Calculated properties

Formula  Symmetry  Case  observed  Functional  Remark  Average volume per atom [Å3/atom]
Nb3Mo5N8  Cm  -0.8% strain applied along the [100] axis  -  GGA-PBE  -  10.3
K5NaSe3  P-62m  external pressure of 3 GPa  -  WC  -  29.8
Mg2ZnO3  P-6m2  -0.5% (0001) biaxial strain  -  GGA-PBE  -  11.4
ordered Sn0.5Ge0.5  C2/m  +4.5% (010) biaxial strain  -  GGA-PBEsol  -  22.7
ordered Mg0.25Cd0.25Zn0.5Se  Pm  +1.6% (001) biaxial strain  -  GGA-PBE  -  26.4
LiAlSn2O6  Pmm2  -  -  SevenNet-0 (machine-learned potential)  -  12.5
cubic RbMnF3  -  +0.8% (001) biaxial strain  -  r²SCAN  -  15.2
alpha-cristobalite SiO2  P41212  +2% uniaxial strain along [110]  unstrained SiO2 (P41212): volume 14.36 Å³/atom (301 K, diffraction)  GGA-PBE  -  15.7
TaW  Cmmm  -  -  r²SCAN  -  16.9
W2MoSi6  C222  +2.4% strain applied along the [100] axis  -  r²SCAN  -  13.6
B1 SiC  -  -  SiC (24-layer polytype, R3m): volume 10.37 Å³/atom (diffraction)  GGA-PBEsol  -  8.3
FeZn3C4  Immm  external pressure of 4 GPa  -  GGA-PBE  -  10.0
Ti3C2Ge  P63/mmc  -1% strain applied along the [1-100] axis  -  GGA-PBEsol  -  12.0
La2ScAlO6  R-3  -  -  GGA-PBE  -  12.3
Hf2MoN3  Immm  external pressure of 12 GPa  -  GGA-PBE  -  10.8
AlC  P63/mmc  -  -  MACE-MPA-0 (machine-learned potential)  -  11.3
GaAlSb2  R3m  at 0.5 GPa  -  GGA-PBE  -  29.8
GeSi5  Pmma  -  -  AM05  -  20.5
ZnGeAs2  R3m  -  ZnGeAs2 (I-42d): volume 22.40 Å³/atom (diffraction)  GGA-PBEsol  -  22.6
β-Si3N4  -  +1.5% (11-20) biaxial strain  unstrained Si3N4 (P63/m): volume 10.39 Å³/atom (200 K, diffraction)  PBE+D3(BJ)  -  10.7
Mn2PI  R-3m  -  -  PET-OMat-S (machine-learned potential)  not the ground state  18.8
Ti2Ni2GeSi3  Pm  -1% uniaxial strain along [100]  -  GGA-PBE  -  14.1
NbW2Mo3  Cmm2  -  -  PET-MAD-S 1.6 (machine-learned potential)  -  16.2
ordered Cd0.5Zn0.5S0.5Se0.5  P3m1  -  -  GGA-PBE  -  24.8